Calculated properties

Compound; Space group; Case; Theory; Remark; Volume [Å³ per atom]; lab value
B1 rubidium chloride; -; -; PBEsol+D3(BJ); -; 33.1; volume 35.63 Å³/atom (diffraction)
NaLi6Sc; R-3m; -; PET-OMat-S (machine-learned potential); -; 22.1; -
Au3Si; Fm-3m; -; r2SCAN; -; 17.3; -
Y2NP; R-3m; -; PET-OMAD-S (machine-learned potential); -; 17.8; -
TiTaNb2Ru4; Amm2; at 6 GPa; r2SCAN; -; 15.1; -
CoAg2Al; R-3m; -; PBEsol; -; 14.9; -
Ba2HfRuO6; P4/mmm; biaxial ε_∥ = -0.8%, (001) plane; r2SCAN; not the ground state; 13.6; -
GeSi5; P3m1; biaxial ε_∥ = +1.5%, (0001) plane; PET-OMat-S (machine-learned potential); -; 21.4; -
A15 vanadium-gallium; -; at a pressure of 16 GPa; rSCAN; -; 12.5; -
SnSiC2; P3m1; -0.75% biaxial strain in the (0001) plane; RPBE+D3; -; 13.1; -
NaLaSeTe; R3m; -; PBEsol; -; 30.6; -
AuSb3; P4/mmm; -; PET-OMat-S (machine-learned potential); -; 27.4; AuSb3 (Im-3m): volume 28.09 Å³/atom (diffraction)
PtPd2NiGe4; Pm; -; PBE; -; 16.0; -
Cu3CTe; Pmmm; -; PBE; -; 15.7; -
zinc-blende AlAs; F-43m; -; PBEsol; -; 22.9; volume 22.67 Å³/atom (diffraction)
Li2ZrWO6; R3; -; MACE-MPA-0 (machine-learned potential); -; 11.3; -
SnSi2O6; C2; -; PET-OMat-S (machine-learned potential); -; 14.9; -
NbVN2; P4/mmm; -; PBEsol; -; 9.6; -
ordered Sc0.4In0.2Al0.4N; C2/m; -; PW91; -; 10.6; -
CsCl-type LiPb; -; -; PBEsol; -; 21.6; volume 21.84 Å³/atom (diffraction)
In2CN; P4/mmm; -; LDA; -; 12.7; -
ordered Hf0.5Zr0.5N; P3m1; at a pressure of 3 GPa; PBEsol; -; 11.4; -
Y2Se2HI; Pmm2; biaxial ε_∥ = -1.5%, (010) plane; PET-MAD-S 1.6 (machine-learned potential); -; 24.2; -
ZnSe (zinc selenide); Fm-3m; -; PBEsol; -; 18.3; ZnSe (F-43m): volume 22.55 Å³/atom (diffraction)
diopside (calcium magnesium metasilicate); -; -; MACE-MPA-0+D3(BJ) (machine-learned potential); -; 11.1; volume 10.98 Å³/atom (diffraction)
Mg3SSeTe; P3m1; at a pressure of 1 GPa; PBE; -; 27.2; -
CaZn5O6; R3; -; rigid-ion Morse (force field); -; 12.4; -
ordered Cd0.5Zn0.5Te; R3m; biaxial ε_∥ = -1.5%, (0001) plane; SevenNet-0+D3(BJ) (machine-learned potential); -; 30.8; -
CoNiGe2; Pmc21; biaxial ε_∥ = +1%, (100) plane; CHGNet 0.3.0 (machine-learned potential); -; 13.5; -
AlB3N4; P-4m2; biaxial ε_∥ = +1.5%, (110) plane; r2SCAN; -; 7.1; -
AgZn3SbO6; R-3c; -; PBE; -; 13.3; -
ZnSnO3 (zinc metastannate); Pnma; -; rigid-ion Morse (force field); -; 11.0; -